DFT results

Compound  Space group  observed  Functional  Volume [Å³/atom]
Mg4Hf3V2N9  #12  -  r²SCAN  10.5
PbCu2O3  #67  -  r²SCAN  12.8
LaVF7  P21/c  -  r2SCAN+U+rVV10  12.9
Mn4Fe3Sb3  R3m  -  r2SCAN+rVV10  17.4
Ir2P  Fm-3m  volume = 14.19 Å³/atom (diffraction)  r²SCAN  14.2
Ti4Cr2InSn  #115  -  r²SCAN  17.4
CuTiSbS4  #62  -  r2SCAN+rVV10  20.1
Zr3I4Br2  #157  -  r²SCAN  33.2